Simulation summary

post-perovskite IrCaO3
functional: GAM
spin polarisation near the Fermi level: -27.18 %

Y6GeTe3Se2 (space group C2/m, No. 12), (010) face, film thickness 18.6 Å
functional: HSE12s
remark: doubtful: it includes the strain energy of another functional's geometry
surface energy: 0.80 J/m2

Al2PSb (space group R3m), (11-20) surface, 6.2 Å film
functional: DFT (r2SCAN)
electron affinity: 4.93 eV

AlInAs2 (space group P3m1, No. 156), (11-20) face, film thickness 8.3 Å
functional: hybrid DFT (HSE06)
calculated band gap: 2.15 eV

Mg2ZrTiN4 (space group P2/m), Nb substituting for Zr, 1 in 4
functional: DFT (r2SCAN)
lattice constant a: 5.362 Å
lattice constant b: 3.101 Å
lattice constant c: 5.357 Å
mean distance from the doped site to its 6 nearest neighbours: 2.122 Å
change in volume per atom: -1.290 %

BiSnAuNi (space group P3m1, No. 156), (11-20) face, film thickness 6.3 Å
functional: hybrid DFT (HSE06)
density of states within about 0.2 eV of the Fermi level: 0.505 states/eV per atom

Sn2Ti2NbS10 (space group C2/m, No. 12), 2D sheet, 1L
functional: HSE06+D3(BJ)
remark: doubtful: it includes the strain energy of another functional's geometry
formation energy: -0.93 eV/atom

Zr2Se3Te (space group Cm, No. 8), 2D sheet, 2-layer slab
functional: DFT (r2SCAN)
ionization potential: 5.27 eV

InBiO3 (space group R3c, No. 161), Tl_In defect, 1 of 8 replaced
functional: hybrid DFT (HSE06)
calculated widest gap near the Fermi level: 3.847 eV
calculated gap between filled and empty levels: 3.847 eV

Heusler InAu2Dy
functional: HISS
density of states within about 0.2 eV of the Fermi level: 1.874 states/eV per atom
spin polarisation near the Fermi level: -84.68 %
largest spin moment on one atom: 5.011 μB

Ga2SeTe2 (space group Cm, No. 8), Bi_Te defect, 1 of 14 replaced
functional: rSCAN
remark: doubtful: it includes the strain energy of another functional's geometry
substitution energy: 1.47 eV

MoTiSeTe3 (space group P3m1, No. 156), V_Ti⁰ defect (site 2 of 2), calculated in a cell of 36 atoms
functional: r2SCAN+rVV10
mean outward shift of the defect site's first shell of neighbours: -0.111 Å
largest shift of a host atom: 0.119 Å

CdGa4Sb4Te (space group Cm)
functional: r2SCANh
calculated band gap: 0.73 eV
expt.: CdGa4Sb4Te (alloy, F-43m): band gap = 0.8 eV (300 K, handbook value)

ZrCaP (space group P4/nmm, No. 129), (100) face, film thickness 10.3 Å
functional: r2SCAN+SOC
remark: doubtful: it includes the strain energy of another functional's geometry
surface energy: 1.27 J/m2

Al5In (space group P4/mmm, No. 123), Ge_Al defect (site 1 of 3), 1 of 20 replaced
functional: DFT (LDA)
density of states within about 0.4 eV of the Fermi level: 0.425 states/eV per atom

SnZrMoHfSe8 (space group P-1, No. 2)
functional: r2SCAN+rVV10
mean distance from Zr to its 6 nearest neighbours: 2.690 Å

Hg2MgSeTe2 (space group Cm, No. 8), (010) face, film thickness 4.5 Å
functional: hybrid DFT (HSE06)
mean distance to the nearest neighbour: 2.627 Å
distance between the film's outermost nuclei: 2.965 Å
shortest distance between two atoms: 2.528 Å

TiBaO3 (space group Amm2, No. 38), Mg_Ti defect, 1 of 8 replaced
functional: DFT-PBEsol
substitution energy: 5.84 eV

Hf4CuS8 (space group I-4m2), neutral Hf vacancy, 26-atom cell
functional: mBEEF
density of states within about 0.4 eV of the Fermi level: 0.369 states/eV per atom

In3AsSSe2 (space group Pmn21, No. 31)
functional: DFT-PBEsol
remark: without LO-TO splitting
highest zone-center phonon: 301 cm-1

CrMoW3N5 (space group P3m1, No. 156), Ta_Mo defect, 1 of 4 replaced
functional: SevenNet-0 (machine-learned potential)
substitution energy: -1.03 eV

V2Ca3O8 (space group C2/m, No. 12)
functional: vdW-DF3-opt2
calculated band gap: 3.50 eV
expt.: V2Ca3O8 (R3c): optical gap = 3.55 eV (powder, UV-vis diffuse reflectance onset)

InBi (space group P4/nmm), Ge substituting for In, 1 in 16
functional: DFT (LDA)
remark: doubtful: it includes the strain energy of another functional's geometry
substitution energy: 0.48 eV

CsKSiH6 (space group F-43m), In substituting for Si, 1 in 8
functional: DFT (r2SCAN)
lattice constant a: 8.289 Å
mean distance from the doped site to its 6 nearest neighbours: 1.900 Å
change in volume per atom: 2.335 %